Rb3CoH6 (space group Fm-3m), neutral Va_Rb center (12-fold site), calculated in a cell of 40 atoms by HSE06 (remark: doubtful) => calculated largest energy gap near the Fermi level 2.043 eV
B-Gd2O3, Eu_Gd center (site 2 of 3), 1 of 12 replaced by PBE0 (remark: doubtful) => calculated largest energy gap near the Fermi level 4.180 eV; vs lab value: Gd2O3 (C2/m): optical gap 5.1 eV (roughly, at an unstated temperature, by electron energy-loss spectroscopy, on a thinned polycrystal)
Al6P5Sb (space group C2), Ge substituting for Sb, 1 in 4 by r2SCAN => calculated largest energy gap near the Fermi level 1.108 eV, calculated energy gap between occupied and unoccupied states 0.000 eV
LiSrBi (space group Pnma), Ba_Sr center, 1 of 8 replaced by DD-r2SCANH => calculated largest energy gap near the Fermi level 1.322 eV, calculated energy gap between occupied and unoccupied states 1.322 eV
MgCd7S8 (space group P3m1) by WC => calculated largest energy gap near the Fermi level 1.239 eV, calculated energy gap between occupied and unoccupied states 1.239 eV
PtSe2Br2, sheet by HISS => calculated largest energy gap near the Fermi level 1.577 eV, calculated energy gap between occupied and unoccupied states 1.577 eV
W3MoS7Se (space group Pm), neutral W_i center, calculated in a cell of 24 atoms by HSE06 (remark: doubtful: the cells may differ in a second way, such as a distortion that only some of them made, so their differences needn't come from the stated change) => calculated largest energy gap near the Fermi level 0.299 eV, calculated energy gap between occupied and unoccupied states 0.000 eV
RbLiZnO2 (space group I-4m2), Na_Li center, 1 of 5 replaced by SG4 => calculated largest energy gap near the Fermi level 2.046 eV, calculated energy gap between occupied and unoccupied states 2.046 eV
VTaO4 (space group C2/m) by HSE06 => calculated largest energy gap near the Fermi level 2.912 eV, calculated energy gap between occupied and unoccupied states 2.912 eV, largest local magnetic moment (spin contribution) 1.585 μB
Y2HfO5 (space group C2/c), neutral Y vacancy, 32-atom cell by LC-ωPBE (remark: doubtful) => calculated largest energy gap near the Fermi level 7.486 eV
Rb2MgZnF6 (space group P4/mmm), neutral Va_Rb center, calculated in a cell of 30 atoms by HSE06 => calculated largest energy gap near the Fermi level 7.186 eV, calculated energy gap between occupied and unoccupied states 0.105 eV, total spin magnetic moment of the cell 1 μB, largest local magnetic moment (spin contribution) 0.177 μB
MgCd7Se6Te2 (space group C2) by r2SCAN+D3(BJ) => calculated largest energy gap near the Fermi level 1.187 eV, calculated energy gap between occupied and unoccupied states 1.187 eV
tetragonal Pb3O4, Fe_Pb center (3-fold site), 1 of 12 replaced by r2SCAN => calculated largest energy gap near the Fermi level 1.051 eV, calculated energy gap between occupied and unoccupied states 0.308 eV; vs lab value: undoped Pb3O4 (red lead, P42/mbc): band gap 2.25 eV
alpha-quartz SiO2 (space group P3221), Cd substituting for Si, 1 in 18 by BEEF-vdW => calculated largest energy gap near the Fermi level 4.800 eV, calculated energy gap between occupied and unoccupied states 0.103 eV; vs lab value: undoped SiO2 (quartz, P3121): band gap 9.0 eV (approximate)
Ac2PH2Br (space group P-3m1) by MS1 => calculated largest energy gap near the Fermi level 2.102 eV, calculated energy gap between occupied and unoccupied states 2.102 eV
Cd2ZnS2Se (space group Cm), neutral Va_Se center (site 1 of 2), calculated in a cell of 24 atoms by PBEsol0 => calculated largest energy gap near the Fermi level 2.357 eV, calculated energy gap between occupied and unoccupied states 2.357 eV
Na2LiCoH6 (space group P-3m1), neutral O_i center, calculated in a cell of 60 atoms by DD-r2SCANH => calculated largest energy gap near the Fermi level 5.950 eV, calculated energy gap between occupied and unoccupied states 5.950 eV
TaCoGe (space group F-43m) by HISS => calculated largest energy gap near the Fermi level 1.931 eV, calculated energy gap between occupied and unoccupied states 1.931 eV
MgCd2Zn3S6 (space group P3m1), Se_S center (site 3 of 6), 1 of 24 replaced by r2SCAN+D4 => calculated largest energy gap near the Fermi level 1.804 eV, calculated energy gap between occupied and unoccupied states 1.804 eV
Cd7HgS7Se (space group Cm), Al_Cd center (site 4 of 5), 1 of 14 replaced by r2SCAN-L => calculated largest energy gap near the Fermi level 0.970 eV, calculated energy gap between occupied and unoccupied states 0.000 eV
WMoAs2Br2 (space group P3m1), neutral Mo-on-W antisite, 24-atom cell by TPSS => calculated largest energy gap near the Fermi level 0.524 eV, calculated energy gap between occupied and unoccupied states 0.524 eV
Si (space group P21/m), neutral He_i center, calculated in a cell of 36 atoms by GW (G0W0 from PBE) => calculated largest energy gap near the Fermi level 1.239 eV, calculated energy gap between occupied and unoccupied states 1.239 eV; vs lab value: undoped Si (phase not stated): band gap 1.12 eV (298 K, indirect, bulk)
MgCdS2 (space group Pmmn) by r2SCAN => calculated largest energy gap near the Fermi level 1.773 eV, calculated energy gap between occupied and unoccupied states 1.773 eV
SrO6Cl2 (space group Fdd2) by HSE06 => calculated largest energy gap near the Fermi level 7.163 eV, calculated energy gap between occupied and unoccupied states 7.163 eV